Simulation summary

crystal & space group & system & theory & remark & result & experimental value \\
\hline
tetragonal Na2GaF5 & P4/mmm, No. 123 & - & PET-MAD-S 1.6 (machine-learned potential) & - & lowest optical phonon at the zone centre (negative if imaginary) -131.5 cm⁻¹ & - \\
tetragonal Au3Cu & I4/mmm, No. 139 & - & r²SCAN+SOC & - & volume 16.0 Å³/atom & Au3Cu (Pm-3m): volume 15.76 Å³/atom (diffraction) \\
tetragonal ScSbSe & I4/mmm, No. 139 & - & HSE06 & without LO-TO splitting & highest zone-center phonon frequency 229 cm-1 & - \\
anti-CdI2-type Ti2O & - & sheared by +1.5% between the [11-20] and [1-100] axes & HSE06 & - & density of states within about 0.2 eV of the Fermi level 0.246 states/eV per atom; mean Fermi velocity 5.344 10⁵ m/s; energy relative to the unstrained cell 1.044 meV/atom; shear stress 1.980 GPa & - \\
Sn5Pb4Si & R3m & - & HISS & - & density of states within about 0.2 eV of the Fermi level 0.103 states/eV per atom & - \\
cubic TaIr2In & Fm-3m, No. 225 & - & MACE-MPA-0 (machine-learned potential) & - & formation energy -0.22 eV/atom & - \\
trigonal MgCdZnO3 & P-3m1, No. 164 & uniaxial [0001] strain of -3% & r²SCAN & - & static dielectric constant 16.4 & - \\
monoclinic GeSi3 & C2/m, No. 12 & - & LDA & - & formation energy 0.01 eV/atom & - \\
tetragonal CGe2Si5 & I-42m, No. 121 & sheared by +1.5% between the [110] and [001] axes & HISS & - & calculated band gap 1.02 eV & - \\
tetragonal CdLa3Y2 & P4/mmm, No. 123 & - & PBEsol & - & formation energy -0.07 eV/atom & - \\
triclinic CdPb5S2Se4 & P1, No. 1 & - & PBEsol & doubtful & hole mass (harmonic mean over directions) 0.213 m_e & - \\
Sr4SnS5 & R-3m & - & r²SCAN & - & mean electron effective mass 0.43 m_e & - \\
trigonal Ti2ZrS4Se2 & P3m1, No. 156 & (0001) biaxial strain, ε_∥ = +1%, ε_⊥ = 0 & LDA & - & calculated band gap 0.00 eV & - \\
trigonal TiSi3C4 & P3m1, No. 156 & uniaxial [0001] strain of +1.6% & PBEsol & - & volume 11.1 Å³/atom & - \\
tetragonal Ag2SiSn & P4/mmm, No. 123 & lattice fixed to that of Ag2GaSn & HSE06 & doubtful & mean Fermi velocity 11.38 10⁵ m/s & - \\
tetragonal Ti2CoAl8 & P4/mmm, No. 123 & - & PBEsol & - & volume 15.1 Å³/atom & - \\
rhombohedral ZnMg3S3Se & R3m, No. 160 & (11-20) biaxial strain, ε_∥ = +1.5%, ε_⊥ = 0 & PBEsol & - & energy relative to the unstrained cell 4.153 meV/atom; mean in-plane stress, positive in tension 1.915 GPa & - \\
tetragonal NbCdGa2 & P4/mmm, No. 123 & - & PBEsol & without LO-TO splitting & highest zone-center phonon frequency 216 cm-1 & - \\
rhombohedral SrSnSe2 & R-3m, No. 166 & - & MS-B86bl & - & hole mass (harmonic mean over directions) 0.371 m_e & - \\
BeZnTeSe & P1 & - & LDA & - & volume 21.4 Å³/atom & - \\
CaAgSeCl & R-3m & - & r²SCAN+D3(BJ) & without LO-TO splitting & highest zone-center phonon frequency 260 cm-1 & - \\
tetragonal YZr2Rh3 & P4/mmm, No. 123 & - & PET-OMAD-S (machine-learned potential) & - & bulk modulus 135 GPa & - \\
orthorhombic K2PdTe2 & Immm, No. 71 & - & r²SCAN & - & lattice constant a 4.018 Å; lattice constant b 7.934 Å; lattice constant c 10.29 Å; density 4.454 g/cm³; mean distance to the nearest neighbour 3.014 Å; mean distance from Te to its 2 nearest neighbours 2.666 Å & - \\
rhombohedral CdIn2PbO6 & R3, No. 146 & - & SCAN+rVV10 & - & formation energy -1.51 eV/atom & - \\